compound & symmetry & system & theory & remark & result & experimental value \\
\hline
orthorhombic ordered Si$_{0.1}$Ge$_{0.9}$ & Imm2 & -1.5% biaxial strain in the (100) plane & SevenNet-l3i5 (machine-learned potential) & - & volume 23.0 Å³/atom & - \\
cubic Pb$_2$CaLi & F$\bar{4}$3m & - & PBEsol & - & density of states within about 0.2 eV of the Fermi level 0.438 states/eV per atom; mean Fermi velocity 6.155 10⁵ m/s & - \\
tetragonal InCuFeCr & P4mm & at 8 GPa & PBEsol & not the ground state & net moment 1.14 μB/atom & - \\
rhombohedral TiSnPb$_2$O$_6$ & R3m & +2% biaxial strain in the (0001) plane, other dimensions held & PBE & - & lowest optical phonon at the zone centre (negative if imaginary) -75.24 cm⁻¹; mean electronic relative permittivity 6.600; long-wavelength refractive index (mean over directions) 2.569; birefringence (extraordinary less ordinary index) -0.069 & - \\
MnCdCl$_4$ & - & two-dimensional crystal, +1% uniaxial strain in its plane, at right angles to a shortest lattice vector & PBE & doubtful & hole mass (harmonic mean over directions) 1.422 m_e & - \\
cubic TiO$_2$ & Fm$\bar{3}$m & - & LDA & - & volume 8.9 Å³/atom & TiO2 (P42/mnm): volume 10.40 Å³/atom (diffraction) \\
rhombohedral ZnMgNBr & R3m & - & GW (G0W0@PBE) & - & calculated smallest direct gap 2.259 eV & - \\
WTa6 & Fmmm & - & EAM (force field) & - & bulk modulus 206 GPa & - \\
orthorhombic ZrSc$_2$SrO$_6$ & Pmc2$_1$ & - & r2SCAN & - & hole mass (harmonic mean over directions) 1.702 m_e & - \\
orthorhombic BiIn & Pmmn & - & PBE+SOC & - & density of states within about 0.4 eV of the Fermi level 0.489 states/eV per atom & - \\
Cu & - & - & MEAM (force field) & - & shear modulus (Hill average) 51.51 GPa; Young's modulus (Hill average) 137.9 GPa; elastic constant C11 176.4 GPa; elastic constant C12 125.2 GPa; elastic constant C44 82.06 GPa & shear modulus 48.3 GPa (293 K, 99.9% purity), Young's modulus 120 GPa (hard drawn), C11 168.4 GPa (single crystal, 300 K, adiabatic), C12 122 GPa (fcc), C44 75 GPa (from elastic measurements) \\
tetragonal RuHfPb$_2$O$_6$ & P4/mmm & at 5 GPa & PBEsol & - & density of states within about 0.2 eV of the Fermi level 0.366 states/eV per atom; spin polarisation near the Fermi level 5.15 %; largest spin moment on one atom 0.839 μB & - \\
trigonal Al$_2$SrSi$_2$ & P$\bar{3}$m1 & at 3 GPa & TPSS & - & volume 21.6 Å³/atom & - \\
trigonal GaInSc$_2$O$_6$ & P$\bar{3}$m1 & - & PBE & - & mean electron mass 0.29 m_e & - \\
tetragonal Zr$_2$PbSrO$_6$ & P4/mmm & - & HSE06 & - & calculated smallest direct gap 4.341 eV & - \\
alpha-BeI$_2$ & - & - & r2SCAN+D3(BJ) & - & lowest optical phonon at the zone centre (negative if imaginary) 42.36 cm⁻¹ & - \\
AgCuAl & C2/m & +3% biaxial strain in the (001) plane & r2SCAN & doubtful & energy relative to the unstrained cell 1.547 meV/atom & - \\
CSn2 & Imma & - & LDA & - & energy of formation 0.69 eV/atom & - \\
tetragonal Al$_3$Ni$_9$C & P4/mmm & at 6 GPa & PBE & - & change in volume -3.030 % & - \\
tetragonal AlNiCoMn & P4mm & +2.25% shear strain between [110] and [001] & r2SCAN & - & net moment 1.24 μB/atom & unstrained AlNiCoMn (alloy, Pm-3m): saturation moment per atom 1.175 μB (5 K, magnetisation isotherm to 50 kOe) \\
Cu2CdZnO4 & P4/mmm & - & PBEsol & without LO-TO splitting & top optical phonon 564 cm-1 & - \\
tetragonal CsO$_2$ & I4/mmm & at 1 GPa & PBE & - & volume 23.2 Å³/atom & CsO2 (I4/mmm) at ambient pressure: volume 24.55 Å³/atom (diffraction) \\
WS$_2$ & - & two-dimensional crystal, +2% biaxial strain in its plane & HSE06 & - & electron affinity 4.36 eV & - \\
cubic Ir$_2$Sb & Fm$\bar{3}$m & - & AM05 & - & energy of formation 0.23 eV/atom & - \\